First-principles data

compound  symmetry  case  theory  remark  volume per atom [A^3/atom]  experiment
Nb$_4$CN  No. 12  -  PET-OMat-S (machine-learned potential)  -  14.2  -
Ta2AlC MAX phase  P63/mmc  +2.4% biaxial strain in the (10-10) plane  r2SCAN meta-GGA  -  14.7  -
Fr$_2$RbH$_3$ (francium rubidium hydride)  No. 139  (100) in-plane biaxial strain of -2%  GGA-PBEsol  -  29.4  -
ordered ZnSe$_{0.5}$Te$_{0.5}$  No. 160  -  r2SCAN+rVV10  -  29.6  -
Ga$_3$TlTe$_4$S$_4$  No. 1  -  PET-OMat-S (machine-learned potential)  -  28.0  -
BeZnCd$_4$S$_6$ (beryllium zinc cadmium sulfide)  No. 8  -  GGA-PBEsol  -  21.6  -
MgScPt  Cmcm  -3% biaxial strain in the (001) plane  GGA-PBEsol  -  17.8  -
Pt2CuAg5  I4/mmm  -  EAM (force field)  -  15.4  -
Al$_3$In$_3$Sb$_2$As$_4$  No. 156  P = 1 GPa  HSE06 hybrid DFT  -  27.3  -
ordered MgS$_{0.5}$Te$_{0.5}$  No. 160  -  PET-OMAD-S (machine-learned potential)  -  27.5  -
TaSi$_3$CGe$_3$  No. 25  -  r2SCAN meta-GGA  -  18.9  -
MgZnO2  Pmn21  +1.6% biaxial strain in the (001) plane  r2SCAN+D4  -  12.3  -
TiCo$_2$Ni intermetallic  No. 123  -  MACE-MPA-0 (machine-learned potential)  -  11.8  -
HfZr$_2$TiO$_8$ (hafnium zirconium titanium oxide)  No. 111  (100) in-plane biaxial strain of +0.5%  GGA-PBEsol  -  10.8  -
Hg$_4$BeS$_4$Te  No. 160  -  GGA-PBEsol  -  24.7  -
ScPdCu$_2$Ni$_2$ intermetallic  No. 44  -  PET-OMat-S (machine-learned potential)  -  13.3  -
ZrTiSnS6  Cm  -  rVV10  -  22.5  -
YLaLiC$_3$O$_9$F  No. 156  -  r2SCAN meta-GGA  -  11.1  -
RuB2  Pmmn  -1% biaxial strain in the (100) plane  r2SCAN+SOC  -  8.9  unstrained RuB2 (Pmmn): volume = 8.97 Å³/atom (diffraction)
AlGa$_3$NSbAs$_2$  No. 6  -  HISS  -  20.2  -
Cu$_2$In intermetallic  No. 63  (001) in-plane biaxial strain of +1.5%  HISS  -  15.5  -
In$_3$GaAlSb$_5$ (indium gallium aluminum antimonide)  No. 160  -  HSE06 hybrid DFT  -  32.6  -
InHf$_4$N$_4$ (indium hafnium nitride)  No. 87  -  PET-OMat-S (machine-learned potential)  -  14.3  -
ordered In$_{0.75}$Al$_{0.25}$P  No. 6  -  WC  -  24.4  -
BeTe (beryllium telluride)  No. 164  -  GFN1-xTB (tight binding)  doubtful: it relaxed to a cell whose proportions differ from the given one's by over 8%  23.8  -
HgPb$_3$Se$_2$Te$_2$  No. 166  -  GGA-PBEsol  -  29.2  -
HfNbPtS$_6$ (hafnium niobium platinum sulfide)  No. 156  -  r2SCAN+rVV10  -  20.3  -
Pb$_4$SSe$_2$Te  No. 123  (001) in-plane biaxial strain of +1%  r2SCAN meta-GGA  -  30.8  -
CH2N4  P1  at 2 GPa  HSE06+D3(BJ)  -  9.4  -
YAu$_2$Si$_2$ (yttrium gold silicide)  No. 139  -  HISS  -  18.2  -
Be$_2$CuGaS$_4$ (beryllium copper gallium sulfide)  No. 121  -  r2SCAN+D4  -  16.2  -
YMn2Ga2C  P4/mmm, no. 123  -  MACE-MPA-0 (machine-learned potential)  -  14.4  -